CHGNet 0.3.0 (machine-learned potential) gives Ba2MnP2O8 (C2/m) (-1.6% equibiaxial strain in (001)) an E(ε) − E(0) of 3.160 meV/atom and a mean biaxial stress (tension positive) of -1.872 GPa.
HSE06+D3(BJ) gives CH7P7O4 (Pc) (remark: doubtful) a hole effective mass (harmonic mean over directions) of 1.371 m0.
MACE-MPA-0+D3(BJ) (machine-learned potential) predicts that ZnHgSSe (P3m1) (-1.5% equibiaxial strain in (10-10)) has a lowest ω_opt(Γ) (< 0 if imaginary) of 29.80 cm⁻¹.
DSH predicts that C26H26I2N2S3 (P-1) has a theoretical min. direct gap of 1.985 eV.
DFT-PBEsol predicts that Co2PtPd (Pmmm) has a cell length a of 2.643 angstrom, a b lattice parameter of 3.667 angstrom, a c of 5.282 angstrom, a theoretical density of 13.60 g/cc and a ⟨d_NN⟩ of 2.614 angstrom.
DFT-r2SCAN gives W3Sn (Pm-3n) a theoretical density of 16.61 g/cc, a ⟨d_NN⟩ of 2.634 angstrom, a cell length a of 5.117 angstrom and a ⟨d_NN⟩ (W site, 14-fold coordination) of 2.974 angstrom.
MACE-MPA-0 (machine-learned potential) gives Sc4RhNi2Ga (R-3m) a K_0 of 102 GPa.
r2SCAN+D3(BJ) gives C6H12AgN2O8 (P-1) (+2.4% equibiaxial strain in (001)) a theoretical band gap of 0.0 eV.
TM gives BaCu2Si (Pmmn) (lattice parameters set to BaNi2Si values) a mean density of states in a window of roughly ±0.2 eV centred on E_F of 0.411 states/eV per atom.
DFT (LDA) gives Nb3Co (P4/mmm) a magnetic moment of 0.2 μB/atom.
DFT-r2SCAN gives a 2D sheet of Nb2S3Te (uniaxial Δa/a_0 = +0.8%, with a the shortest lattice vector) a mean density of states in a window of roughly ±0.2 eV centred on E_F of 0.741 states/eV per atom, an E(ε) − E(0) of 0.417 meV/atom and an in-plane uniaxial stress (+ tensile, − compressive) of 0.632 N/m.
DSH predicts that Zn4Si3GeO12 (P-1) (10 GPa) has a theoretical min. direct gap of 7.012 eV.
DFT-HSE06 gives In2GaAlN4 (Amm2) (-0.5% uniaxial strain parallel to [100]) a longest Ga bond length in the first coordination shell of 1.977 angstrom and an average strain perpendicular to the loading direction of 0.135 %.
HSE12 gives Li5PTe (P4/mmm) a theoretical band gap of 2.0 eV.
DFT-PBEsol predicts that Na2LaRuO6 (Fm-3m) has a formation enthalpy of -1.7 eV per atom.
AM05 predicts that Pt (platinum) has a V/N of 15 Å³ per atom. As measured, Pt (Fm-3m) has a volume of 15.08 Å³/atom (diffraction).
DFT-HSE06 predicts that Pb4CdS2Se3 (R-3m) has a formation enthalpy of -0.6 eV per atom.
MS-PBEl gives Pb5SnS5Se (Pm) (-2% uniaxial strain parallel to [100]) an E(ε) − E(0) of 1.511 meV/atom and a σ (uniaxial, tension positive) of -0.882 GPa.
DFT-r2SCAN predicts that VRu5ZrN7 (R3m) has a V/N of 10 Å³ per atom.
DFT-HSE06 predicts that BaIr2BAs (I4mm) (+1.8% shear strain between [110] and [001]) has a theoretical band gap of 0.0 eV.
DFT-r2SCAN predicts that Cs6H2ClF3 (Cm) has a theoretical min. direct gap of 3.677 eV.
DFT-r2SCAN gives Al8Te3Se (Amm2) (remark: doubtful: it relaxed to a cell whose proportions differ from the given one's by over 8%) a V/N of 23 Å³ per atom.
DFT-r2SCAN gives CdAs2 (cadmium diarsenide) (I4_122) (+1% equibiaxial strain in (110)) a V/N of 26 Å³ per atom.
DFT-r2SCAN gives CoNiV2Sb4 (P-3m1) (-1.5% equibiaxial strain in (0001)) a strain component in the direction normal to (0001) of 1.599 %.